Calculated properties

We ran HSE on GeSi2 in P-3m1 (at 1 GPa) and found that its calculated minimum direct energy gap is 1.993 eV.
We ran r2SCANh on CuNbO3 in C2/m (+1% (001) biaxial strain) and found that its calculated minimum direct energy gap is 1.992 eV, its ΔE vs. the undeformed cell is 0.964 meV atom⁻¹ and its mean biaxial stress (tension positive) is 1.112 GPa. In the lab, unstrained CuNbO3 (C2/m) shows a smallest direct gap of 2.09 eV (powder, diffuse reflectance).
When CsKRb2Mg4P4 in I4mm (-1% (100) biaxial strain) is calculated with DFT-LDA, the calculated minimum direct energy gap is 1.447 eV.
When MgMoN2 in P63/mmc (+3% (0001) biaxial strain) is calculated with HSE, the calculated minimum direct energy gap is 2.220 eV.
We ran r2SCAN50 on Cs2YbCl4 in I4/mmm ((001)-plane biaxial strain: +1.5%, cell clamped out of plane) and found that its calculated minimum direct energy gap is 6.929 eV, its ΔE vs. the undeformed cell is 2.488 meV atom⁻¹ and its mean biaxial stress (tension positive) is 0.705 GPa.
We ran DD-r2SCANH on cadmium germanium nitride in I-42d (-0.8% (001) biaxial strain) and found that its calculated minimum direct energy gap is 2.189 eV.
When MgZnS2 in R3m (-4.5% (0001) biaxial strain) is calculated with PBEsol+D3(BJ), the calculated minimum direct energy gap is 2.594 eV.
We ran HSE on Be2CdZn3Te6 in P3m1 (+1.5% shear strain between [1-100] and [11-20]) and found that its calculated minimum direct energy gap is 2.155 eV, its ΔE vs. the undeformed cell is 0.525 meV atom⁻¹ and its shear stress component is 0.401 GPa.
We ran optB88-vdW on Cs3RbAu2P2 in Pm (+3% (001) biaxial strain) and found that its calculated minimum direct energy gap is 0.906 eV.
When beta-CuCNS in R3m is calculated with GGA-PBEsol, the calculated minimum direct energy gap is 2.418 eV. As measured, CuCNS (rhombohedral beta-CuCNS, R3m) has a smallest direct gap of 3.84 eV (film, UV-vis absorption).
We ran HSE on 4H-zinc(II) sulfide (uniaxial [11-20] strain of -1%) and found that its calculated minimum direct energy gap is 3.409 eV. In experiments on unstrained ZnS (4H, P63mc), the band gap is 3.85 eV.
When NaKSe in P4/nmm is calculated with GGA-PBEsol, the calculated minimum direct energy gap is 1.606 eV.
We ran GW (G0W0@r2SCAN) on SrCaNCl in P63mc and found that its calculated minimum direct energy gap is 3.733 eV.
When Cd6S5Te in P3m1 is calculated with LC-ωPBE, the calculated minimum direct energy gap is 5.343 eV.
We ran GW (G0W0@LDA) on Na2AsF5 in I4mm and found that its calculated minimum direct energy gap is 8.605 eV.
We ran HSE on K2TlAsCl6 in R3 (+1.6% (11-20) biaxial strain) (remark: doubtful: the cells may differ in a second way, such as a distortion that only some of them made, so their differences needn't come from the stated change) and found that its calculated minimum direct energy gap is 3.223 eV.
We ran LDA (VWN) on CdPbSSe in P-6m2 (lattice fixed to that of MgPbSSe) and found that its calculated minimum direct energy gap is 0.631 eV.
We ran r2SCAN+rVV10 on Sn3O4 in P21/c (-1% uniaxial strain along [001]) and found that its calculated minimum direct energy gap is 2.350 eV.
We ran HSE on Zn4S3Se in P-4m2 (at 16 GPa) and found that its calculated minimum direct energy gap is 3.604 eV.
When HfSiC2 in Pmc21 ((001)-plane biaxial strain: -3.6%, cell clamped out of plane) is calculated with HSE, the calculated minimum direct energy gap is 0.991 eV, the ΔE vs. the undeformed cell is 54.72 meV atom⁻¹ and the mean biaxial stress (tension positive) is -20.70 GPa.
We ran HSE on 2H delafossite silver aluminum oxide (sheared by +3.38% between the [11-20] and [0001] axes) and found that its calculated minimum direct energy gap is 4.143 eV.
When Mg3CdO4 in C2/m is calculated with DD-r2SCANH, the calculated minimum direct energy gap is 5.673 eV.
When HfSn3O8 in Pm (lattice fixed to that of HfTi3O8) is calculated with r2SCAN50, the calculated minimum direct energy gap is 7.601 eV.
We ran HSE on RuIn3 in P42/mnm and found that its calculated minimum direct energy gap is 1.110 eV.
We ran HISS on NaCaLaF6 in P3 and found that its calculated minimum direct energy gap is 10.79 eV.
When InCl3 in R-3 (at 3 GPa) is calculated with HSE06+D3(BJ), the calculated minimum direct energy gap is 5.059 eV.
When RbK2Br3 in P-3m1 is calculated with r2SCANh, the calculated minimum direct energy gap is 5.540 eV.
When Al2PSb in P3m1 is calculated with mTASK, the calculated minimum direct energy gap is 1.881 eV.
We ran LAK on LaZnPO in P4/nmm and found that its calculated minimum direct energy gap is 1.264 eV. In experiments on it, the band gap is 1.5 eV (approximate).
We ran HSE12s on BaAu2SiSe2Te2 in C2 (lattice fixed to that of BaAg2SiSe2Te2) and found that its calculated minimum direct energy gap is 0.732 eV.
When Ti2SSeTe2 in R3m is calculated with GGA-PBEsol (remark: doubtful: the gap is so narrow that the bands may be crossed or inverted), the calculated minimum direct energy gap is 0.467 eV.
When Sr3Se2Te in P-3m1 (lattice fixed to that of Ba3Se2Te) is calculated with DD-RSH-CAM, the calculated minimum direct energy gap is 3.159 eV.